Compound; Space group; System; Method; Cell volume per atom [Å³/atom]; lab value
In3AlPAs3; Pmm2; at 1 GPa; LDA; 24.9; -
Ca2C; Fm-3m; -; HSE06; 20.5; -
TaW3; Immm; -1% biaxial strain in the (001) plane; HISS; 16.0; -
YNbO4; F-43m; -; HSE06; 31.8; YNbO4 (C2/c): volume = 12.36 Å³/atom (diffraction)
LaTlS2; R3m; -; PBEsol; 28.2; -
YTiPtPd; F-43m; -; MACE-MPA-0 (machine-learned potential); 18.8; -
Sc3InBi2O4; Amm2; -; LDA; 17.0; -
SbOF; P2_1; -; rVV10; 16.2; SbOF (Pnma): volume = 16.62 Å³/atom (diffraction)
TiTa2Nb5; I4/mmm; -; r2SCAN+SOC; 17.9; -
La2PdAl6; P-3m1; -; r2SCAN; 20.7; -
CsRbLi2Zn2O4; C222; +2% uniaxial strain along [001]; r2SCAN; 14.8; -
Be2ZnCd3Te6; P1; -; HISS; 29.0; -
AuCoS2; P63/mmc; -; HSE06; 16.9; -
Pb4P2IBr; P2/m; -; PBEsol; 29.4; -
ScZnRhO4; Imma; -; MACE-MPA-0 (machine-learned potential); 11.8; -
Cu2In4SbPTe4; C222; -; r2SCAN; 30.3; -
Ag2AlGaS2Te2; P1; -; rev-vdW-DF2; 26.3; -
ZrAl3-type Pd3In; I4/mmm; -1% biaxial strain in the (100) plane; PBEsol; 15.5; -
3R-WS2; R3m; +3.6% uniaxial strain along [11-20]; LDA; 17.1; unstrained WS2 (R3m): volume = 17.74 Å³/atom (diffraction)
InGaAl2P4; Amm2; -; PET-OMAD-S (machine-learned potential); 21.5; -
ZrTeSe4; C2/m; -; rVV10; 27.5; -
ilmenite-type CaSnO3; -; -; r2SCAN+D3(BJ); 13.2; volume = 13.29 Å³/atom (diffraction)
K2ScSbTe3S; Pm; +1.2% [001] uniaxial strain; r2SCAN; 32.3; -
GaAlNP; P3m1; at 4.5 GPa; LDA; 14.6; -
Be2Al2Si2P5N; P1; -; r2SCAN; 16.0; -
Mg5ZnO6; R32; (0001) plane strained biaxially by +0.5%; rigid-ion Morse (force field); 11.3; -
Ba2AuN; R-3m; -; PBEsol+D3(BJ); 25.9; -
In4AlSb2P3; Cm; -; r2SCAN; 28.0; -
RhNiZn2; P4/mmm; -; PBEsol; 12.4; -
Li2H4O2BrI; Pmm2; -; SevenNet-0+D3(BJ) (machine-learned potential); 13.5; -
Sc5CuS8; F-43m; -; PBEsol; 20.5; -
Lu2Ga2SiGe3O14; C2/m; -; PBEsol; 10.0; -